Calculated properties

TaCa2Na3O6 in Fddd, no. 70, neutral missing Ca atom (V_{Ca}), 24-atom cell, from the pure elements | SevenNet-0 (machine-learned potential) | E_form 8.25 eV
SnZn5Ti2 in Pbam, no. 55, Zr dopant on a Ti site (Zr_{Ti}), 1 in 8 | DFT-r2SCAN | density of electronic states g(E) within roughly 0.4 eV on either side of the Fermi level 0.394 states/eV per atom
Au5Pd5Sr2 in Pmmm, no. 47, Ca dopant on a Sr site (Ca_{Sr}) (next to 6 Au and 12 Pd), 1 in 4 | DFT-r2SCAN | a 4.488 Å | cell length b 5.507 Å | lattice parameter c 9.592 Å | mean dopant–neighbour distance over the 18 closest atoms 3.405 Å | change in cell volume per atom -0.882 %
Ni3In in P63/mmc, Pd substituting for In, 1 in 6 | DFT-PBEsol | density of electronic states g(E) within roughly 0.4 eV on either side of the Fermi level 1.268 states/eV per atom | spin polarization near the Fermi level -25.02 % | total spin moment ms of the cell 4.309 Bohr magnetons | maximum site-projected spin moment 0.273 Bohr magnetons
SnCo2Zr2 (100) surface in Cmmm, no. 65, 7.8 Å film | DFT-r2SCAN | density of electronic states g(E) within roughly 0.2 eV on either side of the Fermi level 0.718 states/eV per atom
AgCrY2C in P4/mmm, no. 123 | DFT-PBEsol | density of electronic states g(E) within roughly 0.4 eV on either side of the Fermi level 0.581 states/eV per atom | spin polarization near the Fermi level -16.00 % | maximum site-projected spin moment 1.953 Bohr magnetons
AlTaTiN (11-20) surface in P-6m2, no. 187, 6.0 Å film | DFT-PBEsol | density of electronic states g(E) within roughly 0.2 eV on either side of the Fermi level 0.623 states/eV per atom
Be2Si2PAs3 in C2 | DFT-r2SCAN | a 11.77 Å | cell length b 5.283 Å | lattice parameter c 5.276 Å
CrMo4W4 (010) surface in Fmmm, no. 69, 18.7 Å film | vdW-DF-C09 | theoretical E_gap 0.00 eV
CdCaCs2I6 (10-10) surface in P-3m1, no. 164, 14.3 Å film | DFT-HSE06 | avg. NN distance rNN 3.224 Å | film thickness (nucleus to nucleus) 12.24 Å | minimum interatomic distance 2.952 Å
YZrZn2 in Fm-3m, (110) surface, 9.6 Å film | PET-MAD-S 1.6 (machine-learned potential) | surface energy σ 1.36 J/m²
LiMnPO5 in P-1, neutral Mn vacancy (site 2 of 2), 32-atom cell, from the pure elements | DFT-HSE06 (remark: doubtful) | E_form 10.86 eV
Al2RuNb in P4/mmm, no. 123 | DFT-HSE06 | formation energy -0.65 eV atom⁻¹
SnCs2Cl4Br2 (100) surface in I4/mmm, no. 139, 11.3 Å film | PET-MAD-S 1.6 (machine-learned potential) | surface energy σ 0.12 J/m²
α-quartz silica in P3221, no. 154, Se dopant on a Si site (Se_{Si}), 1 in 9 | B1WC | theoretical maximum gap around the Fermi energy 5.470 eV | theoretical highest occupied to lowest unoccupied eigenvalue gap 5.470 eV [measured: undoped SiO2 (quartz, P3121): band gap = 9.0 eV (approximate)]
NbRuO4 in P-421m, no. 113 | SG4 | density of electronic states g(E) within roughly 0.4 eV on either side of the Fermi level 0.352 states/eV per atom
Mn4CrNb5 (101) surface in P4/mmm, no. 123, 11.9 Å film | DFT-r2SCAN | vacuum work function 3.94 eV
ordered Hf0.5Zr0.5NbS4 in C2/m, no. 12, Br dopant on a S site (Br_{S}) (site 1 of 4), 1 in 16 | HSE12s | density of electronic states g(E) within roughly 0.4 eV on either side of the Fermi level 0.193 states/eV per atom
molybdenum trioxide (MoO3) in Pnna, no. 52, neutral missing O atom (V_{O}) (next to 1 Mo), 32-atom cell | DFT-HSE06 | theoretical maximum gap around the Fermi energy 2.704 eV | theoretical highest occupied to lowest unoccupied eigenvalue gap 0.000 eV [measured: undoped MoO3 (orthorhombic alpha-MoO3, Pnma): band gap = 3.2 eV]
Ag5HfMg4 (110) surface in P4/mmm, no. 123, 9.0 Å film | BEEF-vdW | density of electronic states g(E) within roughly 0.2 eV on either side of the Fermi level 0.602 states/eV per atom
Ag4ScY (100) surface in Cmmm, no. 65, 10.2 Å film | DFT-HSE06 | density of electronic states g(E) within roughly 0.2 eV on either side of the Fermi level 0.513 states/eV per atom
ZnAuMg2Ba (100) surface in I4mm, no. 107, 4.5 Å film | DFT-PBEsol | surface energy σ 0.73 J/m²
Hf2S3 in R-3, no. 148, neutral missing Hf atom (V_{Hf}) (site 1 of 3), 30-atom cell, S-rich | SevenNet-0 (machine-learned potential) | E_form -3.13 eV
Pd5La3Si in C2/m, no. 12, Pt dopant on a Pd site (Pt_{Pd}) (12-fold site), 1 in 20 | DFT-PBEsol | density of electronic states g(E) within roughly 0.4 eV on either side of the Fermi level 0.526 states/eV per atom
MnRbKF5 in Pmmm, no. 47 | CHGNet 0.3.0 (machine-learned potential) (remark: doubtful: the cell and its end members may not have kept one structure) | formation energy referenced to the P4/mmm phases of Rb2MnF5 and K2MnF5 -0.329 meV/atom
RhIrFeSc in F-43m, no. 216, neutral Ir-on-Sc antisite defect (Ir_{Sc}), 32-atom cell, from the pure elements | DFT-PBEsol | E_form 2.67 eV
Al4FeSc2Ge2 (101) surface in I4/mmm, no. 139, 7.8 Å film | PET-MAD-S 1.6 (machine-learned potential) | surface energy σ 1.72 J/m²
CoSc2SiGe (010) surface in C2/m, no. 12, 7.9 Å film | DFT (LDA) | vacuum work function 4.18 eV
Si3GeC2 in Cmc21 | PET-MAD-S 1.6 (machine-learned potential) | Voigt–Reuss–Hill shear modulus 114.0 GPa | isotropic Young's modulus in the Voigt–Reuss–Hill (VRH) scheme 272.9 GPa | maximum zone-centre phonon frequency ω_max of the modelled cell 742.7 cm⁻¹ | formation energy referenced to the P63mc phases of SiC and SiGe 308.0 meV/atom | Poisson's ratio (Hill) 0.198 | theoretical Vickers hardness (Hv, empirical model) 17.21 GPa
Sr2GeS4 in P21/m, Pb substituting for Sr (site 2 of 2), 1 in 8 | DFT-PBEsol | substitutional energy 3.48 eV
Pd4NiCoFe4Mn2 in Pmm2, no. 25 | DFT-HSE06 (remark: doubtful: it includes the strain energy of another functional's geometry) | formation energy -0.26 eV atom⁻¹
ZrCl2I2 in P2/c, no. 13, neutral Cu interstitial defect (Cu_{i}), 30-atom cell | DFT (LDA) (remark: doubtful: a missing or small moment may come from starting with too little spin, or none) | total spin moment ms of the cell 0.003 Bohr magnetons | maximum site-projected spin moment 0.002 Bohr magnetons